Calculated properties

compound	space group	case	lab value	functional	remark	result
ZrAuLi2	Pmm2	-	-	r²SCAN	-	ΔH_f -0.19 eV atom⁻¹
Rb2MoI4Br2	I4/mmm	-	-	LDA	-	ΔH_f -1.37 eV atom⁻¹
AsSeBr	P21/m	-	-	rVV10	-	ΔH_f -0.42 eV atom⁻¹
HfCoNiSi3	R3m	at 4 GPa	-	LDA	-	DOS within ~0.2 eV of E_F 0.349 states/eV per atom
reidite (zirconium(IV) silicate)	I41/a	biaxially strained by +2.4% in the (001) plane	unstrained ZrSiO4 (I41/a): highest zone-centre phonon 887 cm⁻¹ (298 K, Raman)	PBEsol	without LO-TO splitting	highest-frequency Γ mode without LO–TO splitting 824 cm-1
MoPt	Pmma	-2.4% biaxial strain in the (010) plane	-	HSE06	without LO-TO splitting	highest-frequency Γ mode without LO–TO splitting 255 cm-1
ScFe	Pm-3m	-	-	r2SCAN+SOC	-	net magnetization 0.76 μ_B/atom
wurtzite beryllium monosulfide	-	under 1.5 GPa pressure	BeS (F-43m) at ambient pressure: band gap 5.5 eV	SCAN+rVV10	-	calculated bandgap 3.96 eV